Calculated properties

Formula  Space group  Case  expt.  Method  Remark  Theoretical bandgap [eV]
PbI2 (lead iodide)  -  two-dimensional crystal  -  TPSS  -  2.7
α-SnS  Pnma  +3% biaxial strain in the (100) plane  unstrained SnS (herzenbergite, Pnma): band gap 1.1 eV (indirect)  GW (G₀W₀@PBE)  doubtful  1.4
wurtzite aluminum arsenide  P63mc, hexagonal  uniaxial strain ∥ [1-100]: +0.75%  unstrained AlAs (zincblende, F-43m): band gap 2.15 eV (298 K)  GW (G₀W₀@PBEsol)  -  2.3
Nb3Hf5N8  P2/m, monoclinic  -  -  DFT (PBE)  -  0.0
wurtzite ZnO  P63mc  -  band gap 3.44 eV  revTPSS  -  0.7
BaS (barium sulfide)  F-43m, cubic  -  BaS (Fm-3m): optical gap 3.88 eV (at an unstated temperature)  HSE03  -  3.5
palmierite-type Ba3Nb2O8  R-3m  +1.5% uniaxial strain along [1-100]  -  r2SCAN meta-GGA  -  5.2
W2Se3S  -  two-dimensional crystal, strained -1% along both in-plane axes  -  HSE06@PBE  -  2.1
Sn2GeSeTe2  P21/m, monoclinic  -  -  DFT (PBEsol)  -  0.2
ZrWSn2S8  C2/m  +1.12% shear strain between [010] and [001]  -  DFT-LDA  -  0.0
TeO2 (tellurium dioxide)  P43212, tetragonal  under biaxial strain of -0.8% in the (001) plane  unstrained TeO2 (P41212): optical gap 3.5 eV  HSE06@PBE  -  3.9
cubic barium zirconate  Pm-3m, cubic  initial space group: Pm-3m  band gap 5.0 eV (perovskite, powder, optical spectroscopy)  GW (G₀W₀@PBE)  -  4.5
B1 sodium hydride  -  -  -  GW (G₀W₀@PBE)  -  6.1
WS2 (tungsten disulfide)  -  two-dimensional crystal  -  rVV10  -  1.8
NiO (nickel oxide)  Fm-3m, cubic  (001) biaxial strain, ε∥ = +2.4%, ε⊥ = 0  unstrained NiO (rock salt, Fm-3m): band gap 3.7 eV  WC  not the ground state  0.0
AlYBN3  P3m1, trigonal  -  -  DFT-LDA  -  1.6
AlGaO3  Cm, monoclinic  under biaxial strain of -0.5% in the (001) plane  AlGaO3 (alloy, R-3c): band gap 6.45 eV (film, XPS energy-loss onset)  DFT (PBE)  -  3.0
Mg2SiGeN4  Pc, monoclinic  under biaxial strain of +0.75% in the (010) plane  -  HSE06@PBE  -  4.8
HfZrO4 (HZO)  Cmmm, orthorhombic  -  -  HSE06 hybrid DFT  -  5.2
Sc2SSeTe  -  two-dimensional crystal  -  WC  -  1.0
Ta2SnMnO8  C2/m, monoclinic  FM  -  HSE06 hybrid DFT  -  3.0
NbFeCaSrO6  F-43m, cubic  pressure: 20 GPa  -  revTPSS  -  0.0
WMoS2Se2  P3m1  +2% uniaxial strain along [11-20], other dimensions held  WMoS2Se2 (alloy, P63/mmc): optical gap 1.74 eV (nanostructure, UV-Vis absorbance)  HSE06@PBE  -  1.2
GeSc2Se2Te2  C2  Imm2 order  -  r2SCAN0  -  1.8